Calculated properties

formula & space group & system & functional & remark & result & lab value \\
\hline
Li2CdZnF6 & R3 & +2.4% uniaxial strain along [11-20] & WC & - & volume 11 Å³/atom & - \\
NdOI & P4/nmm, no. 129 & - & HSEsol & - & net magnetic moment 1.0 μB/atom & - \\
Ba2MnReSb4 & I-4m2, no. 119 & +1.5% uniaxial strain along [110], other dimensions held & SevenNet-0 (machine-learned potential) & - & energy relative to the unstrained cell 1.591 meV/atom; uniaxial stress, positive in tension 1.123 GPa & - \\
TiNbN2 & R-3m, no. 166 & - & PET-OMAD-S (machine-learned potential) & - & volume 10 Å³/atom & - \\
TiPt2S2Se4 & - & two-dimensional crystal, +1% uniaxial strain along a shortest lattice vector & SevenNet-0+D3(BJ) (machine-learned potential) & - & energy relative to the unstrained cell 0.353 meV/atom; uniaxial stress, positive in tension 0.335 N/m & - \\
cubic germanium telluride & - & - & LDA & - & formation energy -0.1 eV/atom & GeTe (R3m): formation enthalpy -32.64 kJ/mol (298 K) \\
Ta5MoC3N3 & Imm2, no. 44 & - & r2SCAN & doubtful: it includes the strain energy of another functional's geometry & formation energy -0.8 eV/atom & - \\
pilsenite (Bi4Te3) & R-3m, no. 166 & - & optB88-vdW & - & formation energy -0.2 eV/atom & - \\
PbZrBr6 & - & two-dimensional crystal, +3% biaxial strain in its plane & HSE06@PBE & - & electron affinity 3.6 eV & - \\
Ni3Sb2PBr & C2 & +1.5% uniaxial strain along [100] & PBEsol & - & density of states within about 0.4 eV of the Fermi level 0.520 states/eV per atom & - \\
CaAl2HfO6 & P4/mmm, no. 123 & - & MACE-MPA-0+D3(BJ) (machine-learned potential) & without LO-TO splitting & highest zone-center phonon frequency 842 cm-1 & - \\
ScAlO3 perovskite & Pnma & +3% uniaxial strain along [001] & PBEsol & - & energy relative to the unstrained cell 7.913 meV/atom; uniaxial stress, positive in tension 9.411 GPa & - \\
alpha-tin monosulfide & Pnma, no. 62 & - & rev-vdW-DF2 & - & lattice constant a 11.35 Å; lattice constant b 4.026 Å; lattice constant c 4.314 Å; density 5.082 g/cm³; mean distance to the nearest neighbour 2.648 Å & a = 3.98, b = 4.33, c = 11.18 Å (orthorhombic layered, on the paper's own axes), density 5.197 g/cm³ (herzenbergite, calculated from X-ray cell) \\
Sn3Ge4SeTe6 & Cm & - & PET-MAD-S 1.6 (machine-learned potential) & - & shear modulus (Hill average) 18.96 GPa; Young's modulus (Hill average) 46.32 GPa; Poisson's ratio (Hill average) 0.222; longitudinal speed of sound in a polycrystal 2.976 km/s; transverse speed of sound in a polycrystal 1.780 km/s; elastic Debye temperature 189.6 K & - \\
CdHg3SeTe3 & Pmm2, no. 25 & - & PBEsol & doubtful & shear modulus (Hill average) 13.75 GPa; Young's modulus (Hill average) 37.36 GPa; Poisson's ratio (Hill average) 0.358; longitudinal speed of sound in a polycrystal 2.900 km/s; transverse speed of sound in a polycrystal 1.363 km/s; elastic Debye temperature 142.4 K & - \\
Al2PBi & P3m1, no. 156 & +2.4% biaxial strain in the (11-20) plane & SevenNet-0 (machine-learned potential) & - & volume 27 Å³/atom & - \\